MgO in F-43m, (110) surface, 11.4 Å film / PBE / calculated band gap: 2.82 eV [experiment: bulk MgO (Fm-3m): band gap = 7.7 eV (approximate)]
SrIn2(10-11) surface in P63/mmc, thickness t = 7.6 Å / PBEsol / mean distance to the nearest neighbour: 3.093 Å / distance between the film's outermost nuclei: 6.113 Å / shortest distance between two atoms: 2.927 Å
zinc-blende gallium nitride(110) surface, thickness t = 8.0 Å / LDA / ionization potential: 5.97 eV [experiment: GaN (P63mc): ionisation energy = 7.5 eV (p-type; sum of electron affinity and band gap)]
PbSb2Te4 in R-3m, freestanding sheet, 1L / r2SCAN / ionization potential: 5.24 eV
TaPtSe4 in C2/c / PBE+D3(BJ) / formation energy: -0.49 eV/atom
tantalum disulfide in R-3m, freestanding sheet, 4-layer / LDA (remark: doubtful: the differences between the cells may be largely numerical noise or rounding) / density of states within about 0.2 eV of the Fermi level: 0.491 states/eV per atom
TaNO in C2/m, (110) surface, 7.4 Å film / PBEsol / calculated smallest direct gap: 2.451 eV [experiment: bulk TaNO (C2/m): smallest direct gap = 2.59 eV (powder, optical)]
Sn2AsI(11-20) surface in R-3m, thickness t = 6.4 Å / LDA / surface energy: 0.51 J/m2
Zr2TaC2N in I4/mmm, W_Zr, on 1 of 10 sublattice sites / PBEsol / substitution energy: 2.14 eV
ordered AlSb0.25As0.75 in P-43m, V_Sb^0, relative to the pure elements, supercell of 32 atoms / PBE / formation energy: 3.41 eV
silica(100) surface in Pna21, thickness t = 5.1 Å / HSE06@PBE / electron affinity: 2.31 eV [experiment: SiO2 (phase not stated): electron affinity = 0.9 eV]
InGa5P3SbAs2 in Pm / PW91 / formation energy: -0.30 eV/atom
CoPtAl2 in P4/mmm, (110) surface, 4.2 Å film / PBE / mean distance to the nearest neighbour: 2.510 Å / distance between the film's outermost nuclei: 2.239 Å / shortest distance between two atoms: 2.476 Å
ordered Na0.5Li0.5Cl in P4/mmm / PBE / highest zone-centre vibration of the computed cell: 231.4 cm⁻¹
In3AuSn(010) surface in Cm, thickness t = 3.5 Å / PBEsol / density of states within about 0.2 eV of the Fermi level: 0.739 states/eV per atom
InAlPSb in R3m / SCAN / density of states within about 0.4 eV of the Fermi level: 0.071 states/eV per atom